{"formula": "WPb₃O₆", "sg": "Fm3̄m, No. 225", "case": "pressurized to 6 GPa", "xc": "HSE03", "calculated lowest direct band-gap energy E_dir [eV]": 0.750}
{"formula": "PdIr₃Ce₂Si₄", "sg": "P4̄m2, No. 115", "case": "pressurized to 7.5 GPa", "xc": "DFT (r2SCAN)", "calculated VBM–CBM gap [eV]": 0.00}
{"formula": "TiS3", "sg": "P21/m", "case": "+3% shear strain between [010] and [001]", "xc": "GLLB-SC", "directionally averaged hole effective mass (harmonic mean) [m0]": 0.703, "experimental value": "unstrained TiS3 (P21/m): hole mass 0.37 m_e (along a, nano-ARPES)"}
{"formula": "C₇BrF₄N", "sg": "Pna2₁, No. 33", "case": "pressurized to 1 GPa", "xc": "HSE06+D3", "maximum first-shell Br–neighbour separation r_max [Å]": 1.852, "relative change in volume ΔV/V_0 [%]": -7.712}
{"formula": "Ba₂GeTe₃", "sg": "P3̄m1, No. 164", "xc": "hybrid DFT (HSE06)", "single-crystal elastic constant C33 [GPa]": 53.20, "single-crystal elastic constant C44 [GPa]": 30.74, "ν_VRH": 0.262, "longitudinal sound velocity v_l (polycrystalline) [km s⁻¹]": 3.431, "polycrystalline shear wave velocity [km s⁻¹]": 1.949, "θ_D from the mean sound velocity [K]": 192.6}
{"formula": "ordered Sn₀.₅Ge₂.₅Pb", "sg": "Pmm2, No. 25", "xc": "DFT (LDA)", "density of states within about 0.2 eV of the Fermi energy [states/eV per atom]": 0.132}
{"formula": "La2Cu2O5", "sg": "Pbam", "case": "+1.6% biaxial strain in the (100) plane, other dimensions held", "xc": "hybrid DFT (HSE06)", "calculated VBM–CBM gap [eV]": 0.00}
{"formula": "Co₇W", "sg": "Fm3̄m, No. 225", "case": "-1% equibiaxial strain in (001)", "xc": "PBEsol+SOC", "calculated VBM–CBM gap [eV]": 0.00}